| crystal | space group | system | theory | remark | result | experimental value |
|---|---|---|---|---|---|---|
| ZrWSi | Pnma | (100) surface, 10.4 Å film | PBEsol | - | E_surf 3.34 J/m^2 | - |
| In3AsSb2 | Cm | - | SOGGA | - | density of states within about 0.4 eV of the Fermi energy 0.406 states/eV per atom | - |
| hexagonal Gd2O2S | P-3m1 | - | PBEsol | - | maximum spin magnetic moment on a single atom 6.853 μ_B | ordered moment = 6.78 μB (powder, for Gd, 1.8 K, magnetisation plateau above 12 T) |
| B2 TiRu | Pm-3m | La substituting for Ti, 12.5% La | r2SCAN | - | unit-cell edge length a 3.126 Å; mean dopant–neighbour distance over the 8 closest atoms 2.798 Å; relative change in volume per atom 5.964 % | - |
| trigonal HgSnSe(11-20) | P3m1 | 4.1 Å thick film | TASK | - | electron affinity 3.08 eV | - |
| trigonal Hf₂TaS₃Se₃ | P3m1 | neutral sulfur on the hafnium site (site 1 of 2), 36-atom simulation cell, with respect to the elemental phases | PET-OMat-S (machine-learned potential) | doubtful: it includes the strain energy of another functional's geometry | ΔE_f 5.73 eV | - |
| HfNbTi2C4 | P-1 | - | PBEsol | - | density of states within about 0.4 eV of the Fermi energy 0.241 states/eV per atom | - |
| trigonal Mn₃Se₄Te₂ | P3m1 | neutral manganese monovacancy (site 2 of 3), 36-atom host supercell | LDA | - | density of states within about 0.4 eV of the Fermi energy 0.519 states/eV per atom; DOS spin polarization near E_F 31.34 %; total spin moment per cell 30.69 μ_B; maximum spin magnetic moment on a single atom 3.576 μ_B | - |